Simulation summary

compound & symmetry & case & functional & remark & cell volume per atom [Å³ per atom] & experimental value \\
\hline
vacancy-ordered double perovskite Rb2PtCl6 & Fm-3m & - & LDA & - & 24.3 & volume = 26.81 Å³/atom (diffraction) \\
HfRh3B & Pm-3m & - & PBEsol & - & 13.6 & - \\
ordered Hg0.5Zn0.5S & Pmn2_1 & - & PBEsol & - & 22.0 & - \\
YNi4Ge & Cmmm & - & HSE06 & - & 13.8 & - \\
Sb2Se3 & P2_1/m & - & MACE-MPA-0 (machine-learned potential) & doubtful: it relaxed to a cell whose proportions differ from the given one's by over 8% & 31.4 & Sb2Se3 (Pnma): volume = 27.09 Å³/atom (diffraction) \\
ZrSn2 & Cmcm & - & HSE06 & - & 22.8 & - \\
TiIrPtAu & Pmmm & - & optB88-vdW & - & 15.7 & - \\
Sn2GeSi6C & Cm & - & r2SCAN & - & 20.8 & - \\
ZrSe & P4/nmm & - & PBEsol & - & 19.6 & - \\
ordered In0.25Ga0.75P0.5As0.5 & P3m1 & at a pressure of 4 GPa & PET-MAD-S 1.6 (machine-learned potential) & - & 21.7 & - \\
Al4N3Sb & P3m1 & at 3 GPa & r2SCAN & - & 13.9 & - \\
Nb2SbAu9 & P-3m1 & - & MACE-MPA-0 (machine-learned potential) & doubtful: it relaxed to a cell whose proportions differ from the given one's by over 8% & 18.7 & - \\
Cu3Sn & P6_3/mmc & - & PBEsol & - & 13.9 & Cu3Sn (Cmcm): volume = 14.29 Å³/atom (293 K, diffraction) \\
Sc6TaVO2 & Fm-3m & - & r2SCAN+rVV10 & - & 17.2 & - \\
ReMo2Mn & F-43m & - & r2SCAN & not the ground state; doubtful & 14.8 & - \\
In4N2PSb & P3m1 & - & r2SCAN & - & 22.1 & - \\